Simulation summary

Compound & Space group & experiment & Method & Result \\
\hline
trigonal Y$_{2}$KS$_{3}$ & P-3m1, trigonal & - & r2SCAN+rVV10 & net magnetic moment 0.00 μB per atom \\
monoclinic AlCs$_{2}$BS$_{4}$ & C2, monoclinic & - & r2SCAN+rVV10 & lowest optical vibration at Γ 36 cm⁻¹; highest vibration at Γ, with the longitudinal shift 638 cm⁻¹ \\
rhombohedral BiRbF$_{6}$ & R-3, rhombohedral & - & r2SCAN, of the electrons alone, at long wavelengths & refractive index 1.489; birefringence 0.018 \\
Heusler InPd$_{2}$Lu & - & - & DFT (r2SCAN) & width of the hyperbolic range of photon energy 0.00 eV; chroma C* 34; lightness L* 81; redness a* 2; yellowness b* 34; least plasma energy over polarisations 6.31 eV \\
tetragonal Pd$_{2}$BaLi$_{2}$ & P4/mmm, tetragonal & - & DFT (r2SCAN) & phonon-limited resistivity at 300 K along the best direction in r2SCAN 7.90 μΩ cm; ratio of the highest to the lowest resistivity by direction in r2SCAN 2.52; phonon-limited resistivity at 77 K by Ziman's formula in r2SCAN 2.33 μΩ cm; rise of the phonon-limited resistivity with temperature at 300 K in r2SCAN 0.365 % per K; Drude lifetime of the electrons at 300 K in r2SCAN 25.9 fs; plasma energy in r2SCAN 3.78 eV \\
tetragonal PdBe$_{2}$S$_{3}$ & P4$_{2}$/mmc, tetragonal & - & a learned potential, which relaxed it where DFT didn't & volume, as a learned potential alone relaxes it 15.55 Å³ per atom; formation energy, as a learned potential alone relaxes it -1.007 eV per atom; energy above rivals, as a learned potential alone relaxes it 21 meV per atom \\
HfNb2 & I4/mmm & - & DFT (r2SCAN) & density 10.38 g/cm³; cohesive energy 6.37 eV/atom; states at Fermi level 1.331 per eV per atom \\
ThCr2Si2-type Ir$_{2}$YSi$_{2}$ & - & - & phonons alone in r2SCAN, at 300 K & mean free path of electrons at 300 K 10.6 nm \\
monoclinic BaB$_{2}$O$_{6}$H$_{4}$ & C2/m, monoclinic & - & DFT (r2SCAN) & electronic permittivity 2.47; lowest optical vibration at Γ 81 cm⁻¹; highest vibration at Γ, with the longitudinal shift 2941 cm⁻¹ \\
orthorhombic Ni$_{3}$TiP$_{2}$ & Pmn2$_{1}$, orthorhombic & - & DFT (PBEsol) & lowest plasma frequency of any direction 2.43 eV; highest plasma frequency of any direction 3.12 eV; root-mean-square Fermi velocity 2.15 10⁵ m/s; resistivity times mean free path 14.1 10⁻¹⁶ Ω m²; resistivity times mean free path, along the best axis 12.7 10⁻¹⁶ Ω m²; resistivity times mean free path, along the worst axis 18.1 10⁻¹⁶ Ω m² \\
monoclinic HgCs$_{2}$I$_{4}$ & P2$_{1}$/m, monoclinic & - & DFT (r2SCAN) & formation energy -1.22 eV per atom \\
TeO3 & R-3c & - & DFT (r2SCAN) & density-of-states mass of the electrons 0.575 mₑ; electron mass in the lightest direction 0.458 mₑ; electron mass in the heaviest direction 0.681 mₑ; electrons' distance to the next band at their edge 5.00 eV; density-of-states mass of the holes 9.329 mₑ; hole mass in the lightest direction 2.575 mₑ \\
tetragonal Cu$_{2}$KTe$_{2}$ & I4/mmm, tetragonal & - & DFT (r2SCAN) & phonon-limited resistivity at 300 K along the best direction 25.19 μΩ cm; ratio of the highest to the lowest resistivity by direction 17.23; phonon-limited resistivity at 77 K by Ziman's formula in r2SCAN 7.94 μΩ cm; rise of the phonon-limited resistivity with temperature at 300 K in r2SCAN 0.343 % per K; Drude lifetime of the electrons at 300 K in r2SCAN 13.5 fs; plasma energy in r2SCAN 3.14 eV \\
tetragonal GaAgGeS$_{4}$ & I-4, tetragonal & GaAgGeS4 (orthorhombic, Fdd2): density 3.9726 g/cm³ (X-ray density) & DFT (r2SCAN) & density 3.95 g/cm³; energy above competing phases 0 meV/atom; cohesive energy 3.59 eV/atom \\
tetragonal RhLaSi$_{3}$ & I4mm, tetragonal & - & DFT (r2SCAN) & net magnetic moment 0.00 μB per atom \\
hexagonal GaGeSe & P6$_{3}$mc, hexagonal & - & HSE06 with spin-orbit coupling & theoretical band gap 0.94 eV \\
trigonal Mg$_{2}$CO$_{3}$I$_{2}$ & P321, trigonal & - & DFT (r2SCAN) & density 3.55 g/cm³; energy above competing phases 91 meV/atom; cohesive energy 4.51 eV/atom \\
CaLa3ON3 & I-43m & - & r2SCAN+rVV10 & net magnetic moment 0.00 μB per atom \\
MgGeO$_{3}$ ilmenite & - & density 4.97 g/cm³ (ilmenite) & r2SCAN+rVV10 & density 5.00 g/cm³; energy above competing phases 0 meV/atom; cohesive energy 5.29 eV/atom \\
orthorhombic BaAsO$_{2}$I & Ama2, orthorhombic & - & DD-r2SCANH with spin-orbit coupling & excess of the least direct gap over the band gap by DD-r2SCANH 0.22 eV \\
LaOI & P4/nmm & optical gap 4.82 eV (powder, diffuse reflectance edge) & hybrid DFT (HSE06) & theoretical band gap 4.70 eV \\
Cd(NO$_{3}$)Br & #9 & - & r2SCAN+rVV10 & volume 17.7 Å³ per atom \\
orthorhombic ZrSrO$_{3}$ & Pnma, orthorhombic & - & r2SCAN+rVV10 & change of the mean refractive index with pressure 0.19 10⁻³ per GPa; largest stress-optic coefficient 5.2 per TPa; largest acousto-optic figure of merit for longitudinal sound 0.37 10⁻¹⁵ s³/kg; largest Brillouin figure n⁷p²/ρv 38.8 10⁻⁹ m² s/kg \\
Cu2CrSnS4 & I-42m & - & hybrid DFT (HSE06) & theoretical least direct gap 1.35 eV \\